Simulation summary

We ran SCAN on monoclinic GaIn₃N₄ in No. 8 (+2.4% equibiaxial strain in (100)) and found that its calculated Eg (direct) is 0.222 eV. When cubic In₄SbP₃ in No. 215 is calculated with r²SCAN, the calculated Eg (direct) is 0.354 eV. When orthorhombic B₂NP in No. 25 is calculated with revPBE+D3(BJ), the calculated Eg (direct) is 1.202 eV. When rhombohedral Zn₄MgSe₃Te₂ in No. 160 is calculated with SCAN, the calculated Eg (direct) is 1.198 eV. When alpha-VNaO₃ in No. 15 ((001) biaxial strain, ε∥ = +2%, ε⊥ = 0) is calculated with r2SCANh, the calculated Eg (direct) is 4.411 eV. Experimentally, unstrained VNaO3 (C2/c) has a band gap of 3.1 eV (powder, 295 K, diffuse reflectance). We ran HSE06@PBE on an atomically thin sheet of GaSbSe₂Te (under an in-plane biaxial strain of +3%) and found that its calculated Eg (direct) is 1.133 eV. When cubic ZnCs₄Cl₆ in No. 229 (+3% [001] uniaxial strain, lateral dimensions fixed) is calculated with HSE06@PBE, the calculated Eg (direct) is 5.311 eV. When Pb6S3SeTe2 in C2/m is calculated with r²SCAN, the calculated Eg (direct) is 0.857 eV. We ran HSE on monoclinic InAlSc₈N₁₀ in No. 10 (remark: doubtful: the step to a band edge, which was taken from another method's bands, may not hold here) and found that its calculated Eg (direct) is 1.405 eV. When cassiterite (SnO₂) (+3% equibiaxial strain in (001)) is calculated with GW (G₀W₀@PBE), the calculated Eg (direct) is 2.399 eV. Measurements on unstrained SnO2 (tetragonal, P42/mnm) find a band gap of 3.6 eV. We ran SCAN on In3GaP2As2 in Cm (+0.8% biaxial strain in the (010) plane) (remark: doubtful: the gap is so narrow that the bands may be crossed or inverted) and found that its calculated Eg (direct) is 0.062 eV. When trigonal Ga₅InP₃As₃ in No. 156 is calculated with r²SCAN, the calculated Eg (direct) is 1.158 eV.